## Fe3InAl2 [P4/mmm]
GGA-PBEsol results
DOS near E_F (about ±0.2 eV): 1.068 states/eV per atom
DOS spin polarization near E_F: -60.39 %
modulus of rigidity (Hill average): 70.48 GPa
E_VRH: 176.8 GPa
C11: 208.1 GPa
C12: 107.6 GPa

## Zn5HgSe6 [C222]
PET-MAD-S 1.6 (machine-learned potential) results
formation energy: -0.76 eV/atom

## GaAgGeSe4 [I-4]
vdW-DF-C09 results
m_h* (harmonic average over directions): 0.230 mₑ

## HgCd5SSe5 [R3]
GGA-PBEsol results
m_h* (harmonic average over directions): 0.122 mₑ
modulus of rigidity (Hill average): 15.08 GPa
E_VRH: 41.30 GPa
C11: 73.88 GPa
C12: 45.26 GPa

## Li2In [Cmcm]
PBEsol+SOC results
DOS near E_F (about ±0.2 eV): 0.270 states/eV per atom

## LiCo6P4 [P-6m2]
GGA-PBEsol results
room-temperature resistivity: 49.7 μΩ·cm

## GaInCuAgTe4 [I-4]
r2SCAN+rVV10+SOC results
formation energy: -0.31 eV/atom

## InK3Br4 [I4/mmm], +2.4% biaxial strain in the (001) plane
DFT-LDA results
strain energy: 6.201 meV per atom
avg. in-plane stress (+ = tension): 1.178 GPa

## α-VSr2O4, +2% biaxial strain in the (001) plane
PET-OMat-S (machine-learned potential) results
remark: without LO-TO splitting
highest phonon wavenumber at q = 0 (without LO–TO splitting): 599 cm⁻¹
experiment: unstrained VSr2O4 (I4/mmm): highest zone-centre phonon 605 cm⁻¹ (polycrystal, 280 K, Lorentz fit to infrared reflectivity)

## MoTiS2Te2 [P-6m2]
DFT-LDA results
DOS near E_F (about ±0.2 eV): 0.807 states/eV per atom
largest single-site spin moment (m_max): 0.001 μB

## Ta4TiN5 [P-6m2]
OFR2 results
formation energy: -1.45 eV/atom

## ordered Hf0.5Zr0.5S0.75Se1.25 [P3m1]
rVV10 results
atomic volume: 24.8 A^3/atom

## IrPt5 [C2/m]
AM05 results
DOS near E_F (about ±0.2 eV): 1.637 states/eV per atom

## V3NbC4 [Pmmm]
GGA-PBEsol results
DOS near E_F (about ±0.2 eV): 0.509 states/eV per atom
modulus of rigidity (Hill average): 219.4 GPa
E_VRH: 535.6 GPa
isotropic Poisson ratio (VRH): 0.221
longitudinal sound velocity v_l (polycrystalline): 9.700 km/s
transverse sound velocity v_t of the polycrystalline aggregate: 5.805 km/s

## Nb5WC3 [P3m1]
GGA-PBEsol results
remark: without LO-TO splitting
highest phonon wavenumber at q = 0 (without LO–TO splitting): 654 cm⁻¹

## GaBiO3 [R-3]
DFT-LDA results
remark: without LO-TO splitting
highest phonon wavenumber at q = 0 (without LO–TO splitting): 672 cm⁻¹